Simulation summary

Nb2Co3Ga (P63/mmc), (10-10) surface / r2SCAN / surface energy γ 2.54 J/m^2
α-CsSO2F (Pnma) / diffusion Monte Carlo on cohesion (with LDA's fixed nodes, against r2SCAN) / change in cohesive energy on going from DFT to diffusion QMC -0.08 eV/atom
Ba5Cr5O14 (P-3m1, no. 164) / HSE06 / V/N 14.1 A^3/atom
inverse trirutile Cr2WO6 / r2SCAN+U+rVV10 / V/N 10.3 A^3/atom [experimental value: volume 10.35 Å³/atom (diffraction)]
UCu2P2 (P-3m1, no. 164) / r2SCAN / V/N 16.9 A^3/atom
(100) CoSn surface (P213, no. 198), no spin / PBEsol / work function 4.38 eV
Ga2Zr5N3 (R-3m, no. 166) / r2SCAN / E_f -1.40 eV/atom
MnGaGe (P4/nmm, no. 129) / r2SCAN / density 6.73 g/cm^3 / energy relative to the most stable decomposition products 38 meV per atom / E_coh per atom 3.43 eV/atom / DOS(E_F) 0.43 per eV per atom